Calculated properties

At the r2SCAN meta-GGA level, CHN in I4mm, #107 (at 2 GPa) shows an onset of strong absorption (10 per μm) of 7.001 eV, a reflectance at 589 nm of 6.043 %, a refractive index at 589 nm of 1.652, an extinction coefficient at 589 nm of 0.000, a refractive index at 193 nm of 2.100 and an extinction coefficient at 193 nm of 0.000. At the r2SCAN meta-GGA level, In₂O₃ in C2/m, #12 (at 10 GPa) shows a volume of 11.7 Å³/atom. Experiment gives In2O3 (R-3c) at ambient pressure a volume of 12.61 Å³/atom (diffraction). According to rev-vdW-DF2, Li₂MgCuF₆ in P4/mmm, #123 has a density of states within about 0.2 eV of the Fermi level of 0.162 states/eV per atom, a spin polarisation near the Fermi level of -60.81 % and a largest spin moment on one atom of 0.638 μB. According to MACE-MPA-0 (machine-learned potential), Ba₂SiO₂S₂ in P2₁/m, #11 (remark: without LO-TO splitting) has a top optical phonon of 880 cm-1. At the CHGNet 0.3.0 (machine-learned potential) level, FeCoF₆ in R3̄, #148 shows a bulk modulus of 30 GPa. At the DFT-LDA level, Ta₂Sn₃SSe₉ in P3m1, #156 shows a density of states within about 0.4 eV of the Fermi level of 0.296 states/eV per atom. According to GGA-PBEsol, InGaAl₅As₇ in R3m, #160 has an elastic constant C13 of 36.42 GPa, an elastic constant C33 of 135.6 GPa, an elastic constant C44 of 32.83 GPa, a Poisson's ratio (Hill average) of 0.270, a Vickers hardness (empirical estimate) of 5.666 GPa and a longitudinal speed of sound in a polycrystal of 5.289 km/s. At the HSE06 hybrid DFT level, CdPbO₃ in R3̄, #148 (at the lattice parameters of CdSnO₃) shows a calculated smallest direct gap of 1.529 eV.